DFT results

[r²SCAN+SOC] TiW₂ (#12): density of states within about 0.2 eV of the Fermi energy = 0.884 states/eV per atom
[DFT-PBEsol] PdAu3 (I4/mmm), neutral Au vacancy (site 1 of 2), 32-atom cell: average outward displacement of the defect's nearest neighbors = -0.044 angstrom, largest displacement of a host atom = 0.064 angstrom
[DFT-PBEsol] Pb₂SeTe (#12): cell length a = 14.71 angstrom, cell length b = 4.431 angstrom, c = 7.650 angstrom, crystallographic density D_x = 8.395 g/cc, mean nearest-neighbour distance = 3.100 angstrom, conventional unit-cell parameter β = 99.88 degrees
[DFT-PBE] HfN₃Ti₂ (#139), (1 1 0) face, 8.7 Å film: E_vac − E_F = 2.46 eV
[rev-vdW-DF2] HLiO (#129), substitutional Mg impurity at the Li site, 1 in 16: cell length a = 3.600 angstrom, average nearest-neighbor distance at the 4-coordinate dopant site = 1.970 angstrom
[DFT-PBE] MgO₆Zn₅ (#157), substitutional Ga impurity at the Zn site (site 2 of 2), 1 in 15: cell length a = 5.701 angstrom, c = 5.305 angstrom, average nearest-neighbor distance at the 4-coordinate dopant site = 1.908 angstrom, change in cell volume per atom = 0.665 %
[vdW-DF-cx] MoW (#65), (1 0 0) face, 9.5 Å film: computed band gap E_g = 0.00 eV
[RPBE] zinc-blende AlSb, (1 1 0) face, 13.1 Å film: E_vac − E_CBM = 4.18 eV; vs experiment: electron affinity = 3.65 eV (single crystal, (110) face, photoelectric threshold minus gap)
[r²SCAN+D3(BJ)] Hf2SnS6 (P-3m1), neutral Sn-on-S antisite (site 3 of 3), 36-atom cell, from the pure elements: E_f = 4.66 eV
[DFT-PBE] HfS₂Se₂Ti (#156): computed occupied-unoccupied gap = 0.095 eV
[DFT-r2SCAN] MoN (#194), neutral Mo monovacancy (site 1 of 2), under -0.8% of biaxial strain in the (0001) plane, 32-atom cell, Mo-rich: E_f = 1.10 eV
[DFT-PBEsol] Ge₄K₃Li (#62): formation energy per atom = -0.25 eV per atom
[PET-MAD-S 1.6 (machine-learned potential)] TiSnS4 (Imma): average volume per atom = 21.8 A^3/atom
[rev-vdW-DF2] MoTe₄W (#51), two-dimensional crystal, 1 layer: mean nearest-neighbour distance = 2.730 angstrom, thickness between the outermost atoms = 3.635 angstrom, cell length a = 3.532 angstrom, cell length b = 6.119 angstrom
[MACE-MPA-0 (machine-learned potential)] CoGeNiSi (#4), (1 0 0) face, 4.6 Å film: surface energy per unit area = 1.03 J/m^2
[PBEsol+U] monoclinic Li₂MnO₃, substitutional P impurity at the O site (site 2 of 2), 1 in 18: total spin moment per cell = 1 μB, maximum spin magnetic moment on a single atom = 2.984 μB
[PBE+D3] cotunnite-type CaH₂, (1 0 0) face, 11.8 Å film (remark: doubtful: it includes the strain energy of another functional's geometry): surface energy per unit area = 0.77 J/m^2
[DFT-PBE] C₃Hf₂Zr (#164): average volume per atom = 12.8 A^3/atom
[PBE+D3(BJ)] NbS₄W (#12): mean interlayer d-spacing = 5.967 angstrom
[DFT (LDA)] Ga₃InS₂Se₂ (#156), substitutional As impurity at the S site (next to 3 In), 1 in 8 (remark: doubtful: it includes the strain energy of another functional's geometry): substitution energy = 2.21 eV
[DFT (LDA)] NiAs-type CrTe (#194), (101̄0) face, 10.5 Å film: E_vac − E_F = 4.66 eV
[DFT-PBEsol] AlBNSb (#156): density of states within about 0.2 eV of the Fermi energy = 0.106 states/eV per atom
[DFT-PBEsol] anatase-type O₂Zr, (1 1 0) face, 4.2 Å film: ionization potential (IP) = 5.29 eV
[DFT (LDA)] As₂SnZn (#156): average volume per atom = 24.3 A^3/atom; vs experiment: As2SnZn (I-42d): volume = 25.04 Å³/atom (diffraction)